HSE06 gives MgGe2Br6 (space group P-3m1) a calculated band gap of 3.10 eV.

HSE06 gives Al₃As₂Sb (space group P3m1) (biaxial ε_∥ = +0.5%, (101̄0) plane) a calculated band gap of 1.40 eV.

BLYP gives NaZn₁₃ intermetallic (space group Fm3̄c) a calculated band gap of 0.00 eV.

LDA predicts that an isolated sheet of IrO₂ (iridium dioxide) (biaxially strained in plane by +2%) has a calculated band gap of 0.00 eV.

HSE06@PBE predicts that Li₂GeMoO₆ (space group R3̄) has a calculated band gap of 4.02 eV.

HSE06@PBE gives CdSnO2 (space group P4mm) a calculated band gap of 1.13 eV.

PBEsol gives an isolated sheet of ordered MoSe₀.₅S₁.₅ (biaxially strained in plane by -0.8%) a calculated band gap of 1.67 eV.

HSE06@PBE predicts that ordered Sn₀.₂₅Ge₀.₇₅O₂ (space group Cmmm) (+2.4% [010] uniaxial strain) has a calculated band gap of 2.86 eV.

PBE+D3(BJ) gives NbSbBr (space group R3m) a calculated band gap of 0.00 eV.

PW91 gives NaLaTi₂O₆ (sodium lanthanum titanate) (space group P4/mmm) (at a pressure of 9 GPa) a calculated band gap of 2.09 eV.

r2SCAN+SOC predicts that the niobium zirconium nitride NbZrN₂ (space group P6̄m2) has a calculated band gap of 0.00 eV.

HSE06 predicts that Ba2SnTiO6 (space group Amm2) has a calculated band gap of 3.70 eV.

HSE06@PBE gives InAlGa₂Y₂N₆ (space group P1) (+1.5% [001] uniaxial strain) a calculated band gap of 3.49 eV.

PBE0 gives LaTeCl (space group P4/nmm) a calculated band gap of 1.80 eV.

mBJ predicts that the calcium lead hafnium oxide CaPbHf₂O₆ (space group Amm2) (at a pressure of 5 GPa) has a calculated band gap of 4.19 eV.

r2SCAN gives the indium aluminum sulfide InAlS₃ (space group R32) a calculated band gap of 1.88 eV.

PBEsol gives the magnesium zinc oxide Mg₅ZnO₆ (space group Cmmm) (+1% equibiaxial strain in (001), other strain components zero) a calculated band gap of 2.60 eV.

HSE03 predicts that Ba2TiZrO6 (space group P4/mmm) (at 6 GPa) has a calculated band gap of 3.03 eV. As measured, Ba2TiZrO6 (alloy, Pm-3m) at ambient pressure has a band gap of 3.3 eV (diffuse reflectance).

HSE06@PBE predicts that vacancy-ordered double perovskite caesium hexachloroplumbate(IV) has a calculated band gap of 2.55 eV.

PBEsol gives HgCd7S6Te2 (space group P3m1) (+2% biaxial strain in the (0001) plane, other dimensions held) a calculated band gap of 0.00 eV.

HSE06 gives ordered InSb₀.₂₅P₀.₇₅ (space group P4̄3m) a calculated band gap of 0.70 eV.

PBE predicts that Ni₂Pt₂Co₂RuMn (space group P4/mmm) (biaxial ε_∥ = -2.4%, (001) plane) has a calculated band gap of 0.00 eV.

PBE predicts that SnZrSrCaO₆ (space group P4/mmm) has a calculated band gap of 1.39 eV.

r2SCAN+rVV10 gives ordered Hf₀.₅Ti₀.₅O₂ (space group I4̄m2) (biaxial ε_∥ = -2%, (100) plane) a calculated band gap of 2.56 eV. As measured, Hf0.5Ti0.5O2 (orthorhombic, Pbcn) has an optical gap of 3.42 eV (nanostructure, nanocrystalline sputtered film, allowed indirect transition, optical transmission).